Calculated properties

Formula  Space group  System  Theory  Remark  Volume per atom [Å^3/atom]  measured
Ni₂CuAl₃  P3m1, No. 156  -  DFT-PBEsol  -  12.8  -
HfTi3C3Si  R3m  -  DFT-PBEsol  -  12.0  -
Ag₂CuAl₄  R3m, No. 160  (0001) plane strained biaxially by -3%  DFT-HSE06  -  15.3  -
ordered MnCo₂Si₀.₅Ge₀.₅  P4/mmm, No. 123  -  DFT-r2SCAN  -  11.2  -
TiV₃In₂C₂  P3m1, No. 156  -  DFT-HSE06  -  13.4  -
B₇N₂P₃As₂  R3m, No. 160  -  GFN1-xTB (tight binding)  -  10.6  -
In2Al10AsP7Sb4  Cm  -  DFT-r2SCAN  -  24.4  -
Ni3Sn  P63/mmc  at 2 GPa  DFT-PBEsol  -  12.3  Ni3Sn (P63/mmc) at ambient pressure: volume = 12.89 Å³/atom (diffraction)
Pu₂O₂Te  P3̄m1, No. 164  -  MACE-MPA-0 (machine-learned potential)  -  20.0  -
In₆S₂OSe₆  Imm2, No. 44  -  DFT-r2SCAN  -  28.5  -
Fe₂Ir₅Si  Pbam, No. 55  -  MACE-MPA-0 (machine-learned potential)  not the ground state  13.7  -
Pb₂GeMgTe₄  Cmmm, No. 65  pressurized to 4 GPa  SOGGA  -  27.6  -
Fe4Si3Ge3  C222  -1.5% uniaxial strain along [001]  DFT-PBEsol  -  12.4  -
Sr₂PdLiAs₂  P6̄m2, No. 187  [010] axis strained uniaxially by -0.5%  DFT-PBEsol  -  22.9  -
V₂Ti₄C₃N₃  P3m1, No. 156  -  DFT-PBEsol  -  9.5  -
Na₂LiCoH₆  Fm3̄m, No. 225  -  PET-OMat-S (machine-learned potential)  -  8.8  -
Sb₉Se₄S₂  P1̄, No. 2  -  PET-OMAD-S (machine-learned potential)  -  26.2  -
LiFeSe₂  R3̄m, No. 166  -  DFT-r2SCAN  -  18.7  -
IrCu₃  C2/m, No. 12  -  SevenNet-0 (machine-learned potential)  -  12.6  -
Ge6SiC  P3m1  -1.2% biaxial strain in the (0001) plane  PET-OMat-S (machine-learned potential)  -  20.0  -
Cd₃GeS₃Te  Amm2, No. 38  (001) plane strained biaxially by -1.5%  DFT-HSE06  -  26.4  -
SrCu  P6₃/mmc, No. 194  -  vdW-DF-cx  -  29.2  -
Ti₂Mo₅  C2/m, No. 12  -  DFT-r2SCAN  -  15.7  -
Mn₄N  Pm3̄m, No. 221  [111] axis strained uniaxially by +0.8%  DFT (LDA)  -  9.7  unstrained Mn4N (Pm-3m): volume = 11.57 Å³/atom (diffraction)
W8Pt  I4/mmm  -  GFN1-xTB (tight binding)  -  17.3  -
ordered PtNiGe₀.₅Si₁.₅  Pm, No. 6  -  MACE-MPA-0 (machine-learned potential)  -  14.1  -
antiperovskite Ba₃SnO  -  -  DFT-PBEsol  -  31.3  volume = 32.34 Å³/atom (diffraction)
GeSe₂  P4₁2₁2, No. 92  -  rev-vdW-DF2  -  26.7  -
ordered Si₀.₁₂₅Ge₀.₈₇₅  P4̄m2, No. 115  pressurized to 4.5 GPa  DFT-PBEsol  -  21.4  -
Sr₅N₂Se₂  C2/m, No. 12  -  PET-OMat-S (machine-learned potential)  -  27.0  -
ZrIr2Si  Cmcm  -0.75% biaxial strain in the (010) plane  PET-OMat-S (machine-learned potential)  -  15.6  -
La₂CdS₄  Fd3̄m, No. 227  -  SevenNet-0 (machine-learned potential)  -  29.5  -